Simulation summary

V2Sn (#139), +2% biaxial strain in the (100) plane | PET-OMat-S (machine-learned potential) | atomic volume 16.3 Å3/atom
orthorhombic SrCuO2, at 7.5 GPa | r2SCAN meta-GGA | atomic volume 13.3 Å3/atom
AlB7N8 (#156) | r2SCAN meta-GGA | atomic volume 6.4 Å3/atom
PdSb2 (Pnnm), -1.2% uniaxial strain along [010] | DFT (PBEsol) | atomic volume 23.3 Å3/atom [lab value: unstrained PdSb2 (Pa-3): volume 22.45 Å³/atom (diffraction)]
Al2In2SnO8 (#12) | r2SCAN meta-GGA | atomic volume 12.7 Å3/atom
TeSe3O (#1), -2% biaxial strain in the (010) plane | HSE06 hybrid DFT | atomic volume 28.5 Å3/atom
InBPAs (#25) | r2SCAN meta-GGA | atomic volume 19.7 Å3/atom
ordered Ge0.8Sn0.2S0.2Se0.8 (#160) | r2SCAN meta-GGA (remark: doubtful: it relaxed to a cell whose proportions differ from the given one's by over 8%) | atomic volume 24.2 Å3/atom
Ti3Ir2CoAl3 (#189) | mBEEF | atomic volume 14.4 Å3/atom
Zn3Sb6Se2S (#8) | rVV10 (remark: doubtful: it relaxed to a cell whose proportions differ from the given one's by over 8%) | atomic volume 29.5 Å3/atom
SrAu2 (#227) | DFT (PBEsol) | atomic volume 22.1 Å3/atom [lab value: SrAu2 (Imma): volume 24.15 Å³/atom (diffraction)]
SrScAl2 (#38) | HSE06 hybrid DFT | atomic volume 25.5 Å3/atom